DFT results

Q: What does PBE0@PBE give for Ba3ZrSn2O9 [P4/mmm]?
A: The calculated smallest direct gap is 3.820 eV.

Task: estimate the PBE result for CrFe3 [C2/m].
Answer: volume 11 Å³ per atom

Q: What does r²SCAN+rVV10 give for HfSeTe [P-6m2, #187] (remark: doubtful: it includes the strain energy of another functional's geometry)?
A: The formation energy is -1.1 eV per atom.

Task: estimate the PBEsol result for bismuth scandate (BiScO3) [P3m1, #156].
Answer: density 7.635 g/cm³, mean distance to the nearest neighbour 2.212 Å, lattice constant a 3.564 Å, lattice constant c 5.968 Å and mean distance from the Bi site to its 6 nearest neighbours 2.400 Å

Task: estimate the r2SCAN result for Ba3MgNb2O9 [P-3m1] (at 5 GPa).
Answer: mean electron effective mass 0.77 electron masses

Q: What does PBEsol give for ordered Si0.25Ge0.75O2 [C2, #5] (+3% [100] uniaxial strain, lateral dimensions fixed)?
A: The mean electron effective mass is 0.51 electron masses.

Task: estimate the PBE+D3(BJ) result for the cadmium tin sulfide CdSnS3 [R3m, #160] ([1-100] axis strained uniaxially by -1.5%).
Answer: density of states within about 0.2 eV of the Fermi level 0.246 states/eV per atom, energy relative to the unstrained cell 0.808 meV/atom and uniaxial stress, positive in tension -0.795 GPa

Q: What does rev-vdW-DF2 give for TaMoS2Se2 [P3m1] (+3% biaxial strain in the (0001) plane)?
A: The energy relative to the unstrained cell is 25.31 meV/atom and the mean in-plane stress, positive in tension is 6.399 GPa.

Q: What does r2SCAN give for Co3Ti3Ge2Si [P-6, #174] ([1-100] axis strained uniaxially by +3.6%)?
A: The mean transverse strain is -1.022 %.

Q: What does PBE give for ordered Si0.5Ge0.5 [P3m1, #156]?
A: The calculated smallest direct gap is 0.697 eV.

Q: What does LDA give for the tin hafnium molybdenum sulfide SnHf2MoS8 [P3m1, #156]?
A: The density of states within about 0.4 eV of the Fermi level is 0.224 states/eV per atom.

Task: estimate the WC+SOC result for rock-salt HfC [Fm-3m].
Answer: density of states within about 0.2 eV of the Fermi level 0.136 states/eV per atom

Task: estimate the PBE+D3(BJ) result for HfZrS2Se2 [P-3m1] (+2% uniaxial strain along [1-100]).
Answer: lattice constant a 3.727 Å, lattice constant c 11.75 Å, density 5.849 g/cm³, mean distance to the nearest neighbour 2.613 Å, shortest distance from Se to its first shell of neighbours 2.659 Å and longest distance from Se to its first shell of neighbours 2.674 Å

Q: What does PBEsol give for orthorhombic strontium zirconate [Pnma, #62] ([010] axis strained uniaxially by -2%)?
A: The volume is 14 Å³ per atom.
In experiments on unstrained SrZrO3 (Pnma), the volume is 13.79 Å³/atom (diffraction).

Task: estimate the MACE-MPA-0 (machine-learned potential) result for the lead zirconium tin oxide Pb3ZrSn2O9 [P4/mmm, #123].
Answer: lowest optical phonon at the zone centre (negative if imaginary) -121.0 cm⁻¹

Task: estimate the PET-OMat-S (machine-learned potential) result for Zr6CN5 [P2/m, #10] ([100] axis strained uniaxially by +3.6%).
Answer: volume 13 Å³ per atom

Q: What does PBE+D3(BJ) give for aluminum phosphide (AlP) [F-43m, #216] (constrained to the AlAs lattice)?
A: The Poisson's ratio (Hill average) is 0.157, the longitudinal speed of sound in a polycrystal is 7.251 km/s, the transverse speed of sound in a polycrystal is 4.626 km/s and the elastic Debye temperature is 530.9 K.
Experiment gives unstrained AlP (F-43m) a Debye temperature of 687 K (300 K).

Q: What does r2SCAN give for PdPt3SiGe3 [Pm, #6]?
A: The density of states within about 0.2 eV of the Fermi level is 0.247 states/eV per atom.

Q: What does PW91 give for indium (In) [P63/mmc, #194] (starting from the P63/mmc structure) (remark: doubtful)?
A: The density of states within about 0.2 eV of the Fermi level is 0.456 states/eV per atom and the mean Fermi velocity is 10.30 10⁵ m/s.

Task: estimate the PET-OMat-S (machine-learned potential) result for titanium (Ti) [Fm-3m, #225].
Answer: volume 17 Å³ per atom
In the lab, Ti (P63/mmc) shows a volume of 17.66 Å³/atom (diffraction).

Task: estimate the r2SCAN result for NiWMoAl [F-43m].
Answer: density of states within about 0.2 eV of the Fermi level 0.773 states/eV per atom and mean Fermi velocity 3.189 10⁵ m/s

Task: estimate the PBEsol result for the indium gallium aluminum nitride InGaAl2N4 [Pm, #6] (biaxial ε∥ = +2.4%, (010) plane).
Answer: hole mass (harmonic mean over directions) 0.475 m_e, energy relative to the unstrained cell 14.94 meV/atom and mean in-plane stress, positive in tension 8.403 GPa

Q: What does PET-MAD-S 1.6 (machine-learned potential) give for AuCuSn2 intermetallic [P-3m1, #164] ([1-100] axis strained uniaxially by -1.5%)?
A: The volume is 21 Å³ per atom.

Task: estimate the PBE result for the barium palladium oxide BaPdO2 [P4/mmm, #123].
Answer: bulk modulus 96 GPa